Computed values

At the Stillinger-Weber (force field) level, trigonal Hg₂Cd₄S₃Se₃ (P3m1) shows a cell volume per atom of 26 Å^3/atom. According to LDA, hexagonal CsMgCl3 (P63/mmc) (-3% biaxial strain in the (0001) plane) has a calculated Eg^dir of 5.564 eV. Measurements on unstrained CsMgCl3 (P63/mmc) find a band gap of 8.5 eV. At the PBE+rVV10L level, WMoTe4 (P-6m2) (remark: doubtful) shows a hole effective mass (harmonic mean over directions) of 0.546 m_e. At the SevenNet-l3i5 (machine-learned potential) level, tetragonal SnHfO₄ (P-4m2) (remark: without LO-TO splitting) shows a highest phonon wavenumber at q = 0 (without LO–TO splitting) of 661 cm^-1. At the GLLB-SC level, zinc-blende InP (F-43m) (+1.5% uniaxial strain along [110]) shows an electron effective mass of 0.07 m_e. When unstrained InP (F-43m) is measured, the electron mass is 0.079 m_e (298 K, density-of-states). According to PET-MAD-S 1.6 (machine-learned potential), SiGe (P63/mmc) has a cell volume per atom of 18 Å^3/atom. At the LDA+U level, rhombohedral Ni₃SO₆ (R3) (ε_biax = +1.5% in the (0001) plane) (remark: not the ground state) shows a magnetization M of 0.6 Bohr magnetons per atom. According to PBE, rhombohedral GeSi₃ (R3m) (ε_biax = -2% in the (0001) plane) has a cell volume per atom of 20 Å^3/atom. According to PBE+U, Cs2CaV4O12 (P4/mmm) has a cell volume per atom of 18 Å^3/atom. At the WC level, orthorhombic WHfO₅ (Pmm2) shows a formation energy from the elements of -2.7 eV/atom. According to PBEsol, trigonal PdCoFe (P3m1) has an a of 2.632 Å, a unit-cell parameter c of 6.174 Å, a volumetric mass density of 9.918 g/cm3, a mean NN distance of 2.484 Å, a smallest first-neighbour distance of iron of 2.413 Å and a largest Fe–ligand distance in the first coordination shell of 2.632 Å. According to PBE, tetragonal Zr₃Hf₂O₁₀ (I4/mmm) has an electron effective mass of 0.90 m_e.